Computed values

[PBEsol] ordered Mg0.5Zn0.5O [#31], biaxially strained by +2% in the (001) plane, cell otherwise fixed: calculated minimum direct band gap = 1.706 eV [lab value: Mg0.5Zn0.5O (alloy, P63mc): band gap = 4.5 eV (film)]
[LDA] Fe3RhN [#221]: magnetization M = 1.24 μB per atom [lab value: net moment = 1.66 μB/atom (from the saturation magnetisation)]